| formula | symmetry | system | theory | remark | result | lab value |
|---|---|---|---|---|---|---|
| ZrSi2O6 | P-31m | - | DFT-r2SCAN | - | bulk modulus 268 GPa | - |
| Ag2SiSe3 | P2_1/c, #14 | constrained to the Ag2SiS3 lattice | DFT-r2SCAN | - | calculated E_g^dir 1.359 eV | - |
| Hg2Te2Se3S | Cm, #8 | -1.5% equibiaxial strain in (001) | PET-OMat-S+D3(BJ) (machine-learned potential) | without LO-TO splitting | highest optical phonon frequency at Γ 277 cm-1 | - |
| AlGa3InAs5 | R3m, #160 | - | GFN1-xTB (tight binding) | without LO-TO splitting | highest optical phonon frequency at Γ 330 cm-1 | - |
| Zn5Se4Te | I-4m2 | -1% biaxial strain in the (100) plane | HSEsol | - | atomic volume 23.1 Å3/atom | - |
| Bi2SnPd | Cmmm, #65 | - | PET-OMat-S (machine-learned potential) | without LO-TO splitting | highest optical phonon frequency at Γ 152 cm-1 | - |
| Ti4SiN3 | R-3m | - | DFT (LDA) | doubtful: it includes the strain energy of another functional's geometry | E_f -1.80 eV per atom | - |
| Co4MnEr | F-43m, #216 | - | SevenNet-0 (machine-learned potential) | - | bulk modulus 116 GPa | - |
| Li3SbSe4 | I-42m, #121 | - | DFT-HSE06 | - | calculated band-gap energy 2.47 eV | - |
| LuSBr | Pmmn | on the lattice of TbSBr | HISS | - | calculated E_g^dir 4.498 eV | - |
| Ag3Ga | Pm-3m, #221 | - | DFT-HSE06 | - | near-Fermi-level density of states (DOS, window half-width ≈ 0.2 eV) 0.281 states/eV per atom | - |
| Rb2NaRhBr6 | P-3m1 | - | r2SCAN+D3(BJ) | - | average electron effective mass 1.01 m_0 | - |
| Ca3SrS4 | P4/mmm, #123 | - | BEEF-vdW | - | Debye temperature (elastic) 407.0 K | - |
| BiCa2Sb2 | Immm, #71 | - | WC | - | calculated band-gap energy 0.00 eV | - |
| MoW2C2Si | Cm, #8 | - | DFT (LDA) | - | near-Fermi-level density of states (DOS, window half-width ≈ 0.2 eV) 0.252 states/eV per atom | - |
| PtNaPS4 | I4/mcm, #140 | - | r2SCAN+D3(BJ)-ATM | - | hole effective mass (harmonic mean over directions) 1.356 m_0; largest normal-mode wavenumber at the simulation cell's Brillouin-zone center 578.2 cm-1 | - |
| Ca4Zn2NiRu3 | Cm | - | DFT-r2SCAN | - | Ni–neighbour distance averaged over the 10 closest atoms 2.857 angstrom; Ru–neighbour distance averaged over the 10 closest atoms 2.863 angstrom | - |
| AuAgBa2O4 | C2/m, #12 | +1.12% [100]/[001] shear strain | PBE0+SOC | - | calculated band-gap energy 2.80 eV | - |
| ZrAgRb2OF5 | I4mm, #107 | - | DFT-r2SCAN | - | hole effective mass (harmonic mean over directions) 1.671 m_0 | - |
| RuLaBa2O6 | R-3, #148 | uniaxial strain ∥ [11-20]: -1% | DFT-HSE06 | not the ground state | calculated band-gap energy 2.21 eV | - |
| 3R-MoSSe | R3m | - | HSE06+D3(BJ) | - | calculated E_g^dir 2.234 eV | - |
| 2H-SiC | P63mc | +2.4% biaxial strain in the (11-20) plane | Tersoff (force field) | - | atomic volume 10.2 Å3/atom | unstrained SiC (P63mc): volume 10.34 Å³/atom (diffraction) |
| W2MoTa | P2/m, #10 | - | DFT-r2SCAN | - | E_f -0.09 eV per atom | - |
| PdRhV6 | Pm-3, #200 | - | SevenNet-0 (machine-learned potential) | - | longitudinal wave velocity of the polycrystalline aggregate 5.920 km s⁻¹; transverse wave speed c_T in a polycrystalline solid 2.295 km s⁻¹; Debye temperature (elastic) 322.7 K | - |
| PbIr2Ge | P-6m2, #187 | - | WC | doubtful | near-Fermi-level density of states (DOS, window half-width ≈ 0.4 eV) 0.439 states/eV per atom | - |
| In3IrLa | I4mm, #107 | - | DFT-PBEsol | - | D_calc 9.397 g/cm³; mean nearest-neighbour distance 2.796 angstrom; lattice parameter a 4.328 angstrom; cell parameter along the c axis 12.74 angstrom; d_avg (In site to first-shell neighbours) 2.882 angstrom | - |
| CaBr2Cl2 | P-1, #2 | - | PBE0 | - | calculated band-gap energy 4.31 eV | - |
| gittinsite (ZrCaSi2O7) | - | - | DFT-PBEsol | - | calculated band-gap energy 4.82 eV | - |
| SnCa2F8 | C2/m, #12 | - | DFT-HSE06 | - | E_f -3.41 eV per atom | - |
| AlZnCuNi | P4mm, #99 | - | SCAN | - | E_f -0.39 eV per atom | - |
| MgCN2 | R-3m, #166 | uniaxial strain ∥ [11-20]: -2% | DFT-r2SCAN | without LO-TO splitting | highest optical phonon frequency at Γ 2184 cm-1 | - |
| Ta2NbOs3Rh6 | C2/m | - | DFT-HSE06 | - | E_f -0.54 eV per atom | - |